First-principles data

Sn3Si (R3m)
functional: DFT-PBE
formation energy: 0.12 eV per atom

trigonal sodium palladium vanadium fluoride (NaPdVF₆) (P31c)
functional: PBE+U
total magnetic moment per atom: 0.00 μ_B/atom

orthorhombic ordered Hf₀.₇₅Zr₀.₂₅O₂ (Amm2)
functional: PBE0
computed Eg^dir: 6.859 eV

α-magnesium dihydride (P4₂/mnm), at p = 4 GPa
functional: CHGNet 0.3.0 (machine-learned potential)
average volume per atom: 9.6 Å^3/atom
measured: MgH2 (P42/mnm) at ambient pressure: volume = 10.27 Å³/atom (diffraction)